Al1 Cu1 S4 Zn2 (I-4, tetragonal); r2SCAN; V/N 18.9 Å³/atom
Ba1 Cd1 Sn3 (I4mm, tetragonal); r2SCAN; volumetric mass density 6.49 g/cm³; energy above the lowest-energy combination of other phases 45 meV/atom; cohesive energy of the solid 2.98 eV per atom; total density of states (TDOS) at EF 0.37 per eV per atom
wolframite-type FeWO4; HSE06; theoretical smallest valence-to-conduction band separation at the same k-point 2.06 eV; theoretical Eg (with SOC) 2.05 eV
CaLaIr4Ga4 (P4/mmm); r2SCAN; B0 123 GPa
Al5O6(BO3) (Cmc21); r2SCAN; V/N 10.9 Å³/atom; vs measured: volume = 10.91 Å³/atom (diffraction)
C3 Nb2 Zr2 (C2/m, monoclinic), (001) face; r2SCAN; H2O adsorption energy ΔE_ads in the molecular state from r2SCAN -1.02 eV
scheelite SrWO4; r²SCAN+U (remark: without LO-TO splitting); maximum zone-center phonon frequency (no LO-TO splitting) 932 cm⁻¹; vs measured: highest zone-centre phonon = 921 cm⁻¹ (room-temperature Raman scattering)
Ga2 S3 (R-3m, rhombohedral), (01-15) face; r²SCAN+rVV10 (remark: perhaps lowered by a distortion); γ_surf 0.34 J m-2
SrUO4 (R-3m); HSE06; theoretical smallest valence-to-conduction band separation at the same k-point 3.90 eV
ilmenite CdTiO3 (R-3, rhombohedral); r2SCAN; volumetric mass density 5.85 g/cm³; energy above the lowest-energy combination of other phases -27 meV/atom; cohesive energy of the solid 5.40 eV per atom; vs measured: density = 5.8 g/cm³ (ilmenite)
Ca1 Cu1 F4 (I4/mcm, tetragonal); r²SCAN+U+rVV10; B0 92 GPa
B2 O6 Pb3 (C2/m, monoclinic); r²SCAN+rVV10; B0 46 GPa
CuGa5O8 (F-43m); r2SCAN; enthalpy of formation -1.84 eV per atom
NbSb3O8 (P1), Ge on Sb's site; r²SCAN, against HSE06's band edges; EC − ED 1.83 eV; acceptor transition level relative to the valence band maximum 1.37 eV; ionisation energy of the defect's deepest level with respect to the closer band edge 1.37 eV
Fe8 Hf3 Nb1 (P3m1, trigonal); r2SCAN; largest atom-resolved magnetic moment 2.60 Bohr magnetons; magnetic polarization J 1.03 T; magnitude of the spin polarisation of the Fermi-level density of states 18 %; energy gain of the FM state over the most stable alternative spin configuration 37 meV per magnetic atom
AgSn2Sb3 (Cc), (13-3) surface; r²SCAN+rVV10; γ_surf 0.57 J m-2